{"formula": "Hg3SeS2", "sg": "Cmc21", "xc": "GW (G0W0 from HSE06)", "computed min. direct gap [eV]": 0.32, "renormalisation factor Z at the valence-band maximum": 0.71, "QP weight at the CBM": 0.74}
{"formula": "CsRbSr2As2", "sg": "P4mm", "xc": "HSE06 hybrid DFT", "computed min. direct gap [eV]": 1.74, "computed E_gap with SO coupling [eV]": 1.50}
{"formula": "CuGeO3", "sg": "C2/m", "xc": "HSE06 hybrid DFT", "computed min. direct gap [eV]": 4.10, "experiment": "CuGeO3 (dehydrated dioptase type, R-3): band gap 3.47 eV (powder, 300 K, UV-VIS reflectance)"}
{"formula": "EuYSi4N7", "sg": "P63mc", "xc": "HSE06 hybrid DFT", "computed min. direct gap [eV]": 2.78}
{"formula": "C9H8MgN2O6", "sg": "Cc", "xc": "HSE06 hybrid DFT", "computed min. direct gap [eV]": 4.53, "computed E_gap with SO coupling [eV]": 4.51}
{"formula": "Sr2GeI6", "sg": "R-3m", "xc": "HSE06 hybrid DFT", "computed min. direct gap [eV]": 2.83, "computed E_gap with SO coupling [eV]": 2.27, "computed min. direct gap (incl. SOC) [eV]": 2.57}
{"formula": "Tl6CdF8", "sg": "R-3", "xc": "r2SCAN meta-GGA", "computed min. direct gap [eV]": 3.62, "computed E_gap with SO coupling [eV]": 3.44}
{"formula": "Am(BF4)3", "sg": "P63/m", "xc": "HSE06 hybrid DFT", "computed min. direct gap [eV]": 3.76}
{"formula": "CsAgSnF6", "sg": "P312", "xc": "HSE06 hybrid DFT", "computed min. direct gap [eV]": 4.64, "computed E_gap with SO coupling [eV]": 4.52, "computed min. direct gap (incl. SOC) [eV]": 4.52}
{"formula": "TlHS4", "sg": "P-1", "xc": "HSE06 hybrid DFT", "computed min. direct gap [eV]": 2.72, "computed E_gap with SO coupling [eV]": 2.42, "computed min. direct gap (incl. SOC) [eV]": 2.72}
{"formula": "strontium gallate", "sg": "P21", "xc": "HSE06 hybrid DFT", "computed min. direct gap [eV]": 4.81, "computed E_gap with SO coupling [eV]": 4.81, "experiment": "SrGa2O4 (phase not stated): optical gap 4.7 eV (optical absorption)"}
{"formula": "K2ZrAs2O6", "sg": "P-3m1", "xc": "r2SCAN meta-GGA", "computed min. direct gap [eV]": 4.19}
{"formula": "Ba2AuScO6", "sg": "Fm-3m", "xc": "HSE06 hybrid DFT", "computed min. direct gap [eV]": 2.98, "computed E_gap with SO coupling [eV]": 2.92, "computed min. direct gap (incl. SOC) [eV]": 2.92}
{"formula": "Sr2LaInTe4", "sg": "P2/m", "xc": "HSE06 hybrid DFT", "computed min. direct gap [eV]": 0.99, "computed E_gap with SO coupling [eV]": 0.35, "computed min. direct gap (incl. SOC) [eV]": 0.96}
{"formula": "Sr7Zr(BO3)6", "sg": "R-3", "xc": "GW (G0W0 from r2SCAN)", "computed min. direct gap [eV]": 7.16, "renormalisation factor Z at the valence-band maximum": 0.79, "QP weight at the CBM": 0.83, "computed E_gap with SO coupling [eV]": 7.15, "computed min. direct gap (incl. SOC) [eV]": 7.16}
{"formula": "YAgOTe", "sg": "P4/nmm", "xc": "HSE06 hybrid DFT", "computed min. direct gap [eV]": 2.17, "computed E_gap with SO coupling [eV]": 1.92, "computed min. direct gap (incl. SOC) [eV]": 1.92}
{"formula": "Sr3PtBi2", "sg": "Pnma", "xc": "HSE06 hybrid DFT", "computed min. direct gap [eV]": 0.22, "computed E_gap with SO coupling [eV]": 0.13, "computed min. direct gap (incl. SOC) [eV]": 0.13}
{"formula": "Ag2HgSnS4", "sg": "Pmn21", "xc": "HSE06 hybrid DFT", "computed min. direct gap [eV]": 1.03, "computed E_gap with SO coupling [eV]": 1.02, "computed min. direct gap (incl. SOC) [eV]": 1.02, "experiment": "band gap 1.32 eV (wurtzite-stannite)"}
{"formula": "LiNb3Rh4Bi4", "sg": "I-42m", "xc": "HSE06 hybrid DFT", "computed min. direct gap [eV]": 1.48, "computed E_gap with SO coupling [eV]": 0.90, "computed min. direct gap (incl. SOC) [eV]": 1.40}
{"formula": "SrMgBr4", "sg": "P2/m", "xc": "HSE06 hybrid DFT", "computed min. direct gap [eV]": 4.86, "computed E_gap with SO coupling [eV]": 4.77}
{"formula": "BiAtCl2", "sg": "C2/m", "xc": "HSE06 hybrid DFT", "computed min. direct gap [eV]": 3.00, "computed E_gap with SO coupling [eV]": 1.55, "computed min. direct gap (incl. SOC) [eV]": 1.70}
{"formula": "Rb3Y3HfSe8", "sg": "R-3m", "xc": "r2SCAN+rVV10", "computed min. direct gap [eV]": 1.88, "computed E_gap with SO coupling [eV]": 1.73}
{"formula": "CsEuS2", "sg": "R-3m", "xc": "HSE06 hybrid DFT", "computed min. direct gap [eV]": 1.51}
{"formula": "KCu3P3O8F6", "sg": "C2/c", "xc": "r2SCAN+U", "computed min. direct gap [eV]": 2.53}